Calculated properties

Crystal & Space group & System & Method & Remark & Result & experiment \\
\hline
V5O12 & P1, triclinic & point defect Li_i⁰, 34-atom simulation cell & WC & doubtful & calculated widest gap near the Fermi level 1.569 eV & - \\
Li2TeI6 & - & point defect Sb_Te in a sheet, 1 of 7 replaced & HSE06 & - & calculated widest gap near the Fermi level 1.881 eV; calculated gap between filled and empty levels 0.601 eV; net spin moment of the cell 1 μB; largest spin moment on one atom 0.146 μB & - \\
Ge16Ru4AsP15 & P1, triclinic & - & HSE06 & - & calculated widest gap near the Fermi level 1.901 eV; calculated gap between filled and empty levels 1.901 eV & - \\
CsHg2InSe4 & I222, orthorhombic & - & DD-RSH-CAM & - & calculated widest gap near the Fermi level 2.870 eV; calculated gap between filled and empty levels 2.870 eV & - \\
BaPbHgO2Br2 & Cm, monoclinic & point defect Li_Hg, 1 of 4 replaced & DD-RSH-CAM & - & calculated widest gap near the Fermi level 2.804 eV; calculated gap between filled and empty levels 1.361 eV; net spin moment of the cell 1 μB; largest spin moment on one atom 0.682 μB & - \\
Ta4Co5Sb5 & I-4, tetragonal & - & B1WC & - & calculated widest gap near the Fermi level 1.805 eV; calculated gap between filled and empty levels 1.805 eV & - \\
Zn6SeTe5 & Cm, monoclinic & point defect V_Te⁰ (site 5 of 5), 36-atom simulation cell & TM & - & calculated widest gap near the Fermi level 1.278 eV; calculated gap between filled and empty levels 1.278 eV & - \\
orthorhombic vanadium(V) oxide & Pmmn, orthorhombic & point defect Zn_V, 1 of 8 replaced & N12 & - & calculated widest gap near the Fermi level 0.433 eV; calculated gap between filled and empty levels 0.000 eV & undoped V2O5 (orthorhombic layered (Pmmn)): optical gap 2.3 eV (single crystal, 300 K, transmission EELS) \\
β-ZnP2 & P21/c & Pb substituting for Zn (site 1 of 2), 1 in 16 & HSE06 & doubtful & calculated widest gap near the Fermi level 0.769 eV & undoped ZnP2 (beta, monoclinic, P21/c): band gap 1.6 eV (exciton optical spectroscopy) \\
Cd2AlBiO6 & R3, rhombohedral & - & r2SCAN & - & calculated widest gap near the Fermi level 1.969 eV; calculated gap between filled and empty levels 1.259 eV & - \\
hexagonal lanthana & - & point defect Si_O (6-fold site), 11.1% Si doping & HSE06 & - & calculated widest gap near the Fermi level 1.335 eV; calculated gap between filled and empty levels 0.589 eV; net spin moment of the cell 2 μB; largest spin moment on one atom 0.486 μB & undoped La2O3 (P-3m1): band gap 5.4 eV \\
La2NiZnO6 & C2/m & neutral Zn vacancy, 40-atom cell & DD-r²SCANH & - & calculated widest gap near the Fermi level 1.343 eV; calculated gap between filled and empty levels 0.000 eV; net spin moment of the cell 2 μB; largest spin moment on one atom 0.226 μB & - \\
orthorhombic SiS2 & Ibam & Cu substituting for Si, 1 in 12 & r²SCANh & - & calculated widest gap near the Fermi level 2.667 eV; net spin moment of the cell 1 μB; largest spin moment on one atom 0.183 μB & - \\
In4Al2P5Sb & P1 & - & HSE06 & - & calculated widest gap near the Fermi level 1.333 eV; calculated gap between filled and empty levels 1.333 eV & - \\
Zn2Sn2PSb3 & C2, monoclinic & point defect In_Zn, 1 of 8 replaced & HSE06 & - & calculated widest gap near the Fermi level 0.352 eV; calculated gap between filled and empty levels 0.000 eV & - \\
TaS2H & R3m, rhombohedral & point defect P_S (site 1 of 2), 1 of 14 replaced & HSE06+D3(BJ) & - & calculated widest gap near the Fermi level 1.776 eV; calculated gap between filled and empty levels 0.428 eV; net spin moment of the cell 1 μB; largest spin moment on one atom 0.292 μB & - \\
YSc2In2N5 & R3m, rhombohedral & - & TPSS & - & calculated widest gap near the Fermi level 0.773 eV; calculated gap between filled and empty levels 0.773 eV & - \\
Pb2CdS3 & Immm, orthorhombic & point defect V_Pb⁰, 30-atom simulation cell & r²SCAN50 & - & calculated widest gap near the Fermi level 2.135 eV; calculated gap between filled and empty levels 0.000 eV & - \\
MgHgS2 & Cm, monoclinic & - & HSE06 & - & calculated widest gap near the Fermi level 2.044 eV; calculated gap between filled and empty levels 2.044 eV & - \\
chalcopyrite silver indium sulfide & I-42d, tetragonal & point defect Y_Ag, 1 of 8 replaced & HSE06 & - & calculated widest gap near the Fermi level 1.267 eV; calculated gap between filled and empty levels 0.000 eV & undoped AgInS2 (chalcopyrite, I-42d): band gap 1.87 eV (300 K) \\
ilmenite-type zinc metastannate & - & point defect Mg_Sn, 1 of 8 replaced & HSE06 & - & calculated widest gap near the Fermi level 2.679 eV; calculated gap between filled and empty levels 0.283 eV; net spin moment of the cell 2 μB; largest spin moment on one atom 0.305 μB & undoped ZnSnO3 (R-3): band gap 3.7 eV (powder, optical absorption) \\
Sr3ScRhO6 & R-3c & - & HSE06 & - & calculated widest gap near the Fermi level 4.211 eV; calculated gap between filled and empty levels 4.211 eV & - \\
In3GaSe2S2 & Pm, monoclinic & - & r²SCANh & - & calculated widest gap near the Fermi level 1.529 eV; calculated gap between filled and empty levels 1.529 eV & - \\
HgPb2Br4 & C2/m & - & PBEsol & - & calculated widest gap near the Fermi level 1.230 eV; calculated gap between filled and empty levels 1.230 eV & - \\
Be4SeTe3 & P-4m2, tetragonal & point defect S_Te (site 1 of 2), 1 of 24 replaced & PBEsol & - & calculated widest gap near the Fermi level 1.744 eV; calculated gap between filled and empty levels 1.744 eV & - \\
InAl2P2Sb & Cm & - & PBEsol & - & calculated widest gap near the Fermi level 0.987 eV; calculated gap between filled and empty levels 0.987 eV & - \\
Mg2Cd2SeTe3 & R3m & - & SCAN0 & - & calculated widest gap near the Fermi level 2.405 eV; calculated gap between filled and empty levels 2.405 eV & - \\
MgZnO2 & P6_3mc, hexagonal & point defect Cu_i⁰, 32-atom simulation cell & SCAN & - & calculated widest gap near the Fermi level 1.807 eV; calculated gap between filled and empty levels 0.000 eV & MgZnO2 (alloy, P63mc): band gap 4.5 eV (film) \\
NaLi2AsO4 & Pmn2_1, orthorhombic & point defect Pt_Li, 25% Pt doping & r2SCAN & - & calculated widest gap near the Fermi level 1.197 eV; calculated gap between filled and empty levels 0.000 eV & - \\
Sr2InTaO6 & C2/m & S substituting for O (3-fold site), 1 in 24 & M05 & - & calculated widest gap near the Fermi level 5.722 eV; calculated gap between filled and empty levels 5.722 eV & undoped Sr2InTaO6 (P21/c): band gap 3.84 eV (powder, diffuse reflectance) \\
CaGa2As2O7 & R32, rhombohedral & point defect F_O (2-fold site), 1 of 21 replaced & HSE06 & - & calculated widest gap near the Fermi level 3.906 eV; calculated gap between filled and empty levels 0.728 eV; net spin moment of the cell 1 μB; largest spin moment on one atom 0.060 μB & - \\
half-Heusler ScNiSb & - & point defect Hf_Sc, 25% Hf doping & optB88-vdW & - & calculated widest gap near the Fermi level 0.460 eV; calculated gap between filled and empty levels 0.000 eV & undoped ScNiSb (F-43m): band gap 0.38 eV (Arrhenius fit of resistivity) \\